Simulation summary

KNaO [P4/nmm, tetragonal]; r2SCAN+rVV10; atomic volume: 16 Å³/atom
ThFe₂Si₂ [I4/mmm, tetragonal]; r2SCAN; atomic volume: 16 Å³/atom
NiPdF₄ [Cmmm, orthorhombic]; r2SCAN; atomic volume: 13 Å³/atom
ScTiCu₄ [P4/mmm, tetragonal]; r2SCAN; atomic volume: 14 Å³/atom
Pt₂In₂Pb [P6₃/mmc, hexagonal]; r2SCAN; atomic volume: 22 Å³/atom
Cs₂MgH₄ [I4/mmm, tetragonal]; r2SCAN; atomic volume: 20 Å³/atom [measured: Cs2MgH4 (Pnma): volume 23.59 Å³/atom (diffraction)]
TaTeSe₄ [Cmc2₁, orthorhombic]; optB86b-vdW; atomic volume: 25 Å³/atom
Ti₂NbMoCu₂ [P4mm, tetragonal]; r2SCAN; atomic volume: 15 Å³/atom
K₃VMo₃O₁₃·2H₂O [C2/m, monoclinic]; r2SCAN; atomic volume: 13 Å³/atom [measured: volume 13.09 Å³/atom (293 K, diffraction)]
Sr2ClF3 [P-3m1]; r2SCAN; atomic volume: 17 Å³/atom
PbHfO₄ [Pc, monoclinic]; r2SCAN+rVV10; atomic volume: 12 Å³/atom
LiZr₂Os₃Si₃ [Amm2, orthorhombic]; r2SCAN; atomic volume: 15 Å³/atom
magnesium carbodiimide [R3̄m, rhombohedral]; r2SCAN; atomic volume: 11 Å³/atom
BaCd₂P₂ [P3̄m1, trigonal]; r2SCAN+rVV10; atomic volume: 25 Å³/atom
BiSb₃O₄F₁₂ [P1, triclinic]; HSE06+D3; atomic volume: 14 Å³/atom
La₃Mg₃Ni₂Au [P6̄2m, hexagonal]; r2SCAN; atomic volume: 23 Å³/atom
Na₇Dy₃Cl₁₆ [P1̄, triclinic]; r2SCAN; atomic volume: 27 Å³/atom
BaY₂NiO₅ [Immm, orthorhombic]; r2SCAN+U; atomic volume: 14 Å³/atom [measured: volume 13.65 Å³/atom (diffraction)]
nickel monohydride [Fm3̄m, cubic]; r2SCAN+rVV10; atomic volume: 6 Å³/atom
MgNbF6 [R-3]; r2SCAN; atomic volume: 15 Å³/atom
Li₂CdSiO₄ [Pmn2₁, orthorhombic]; LDA; atomic volume: 10 Å³/atom [measured: Li2CdSiO4 (Pnma): volume 11.11 Å³/atom (diffraction)]
Tl₂PtF₆ [P3̄m1, trigonal]; r2SCAN; atomic volume: 16 Å³/atom
ordered Rb₀.₅Li₀.₅InO₂ [R3̄m, rhombohedral]; r2SCAN; atomic volume: 13 Å³/atom
Ta2CdC [P63/mmc]; r2SCAN+rVV10; atomic volume: 15 Å³/atom
KBaCa₂Sb₂F [P4/nmm, tetragonal]; r2SCAN; atomic volume: 33 Å³/atom
Rb2ZrBr6 [Fm-3m]; r2SCAN+rVV10; atomic volume: 33 Å³/atom
rock-salt ZrS [Fm-3m]; r2SCAN; atomic volume: 18 Å³/atom [measured: ZrS (P4/nmm): volume 19.88 Å³/atom (diffraction)]
PbTm₂S₄ [Pnma, orthorhombic]; r2SCAN; atomic volume: 24 Å³/atom
Cs₅GdO₄ [P1̄, triclinic]; r2SCAN; atomic volume: 28 Å³/atom
Ca(HF)(AsF₆)₂ [P2₁/c, monoclinic]; r2SCAN; atomic volume: 14 Å³/atom [measured: volume 13.47 Å³/atom (diffraction)]
MgBe₂N₂ [P3̄m1, trigonal]; r2SCAN; atomic volume: 8 Å³/atom [measured: volume 7.70 Å³/atom (diffraction)]
LiMgHf2Sb2 [P-4m2]; PBE; atomic volume: 21 Å³/atom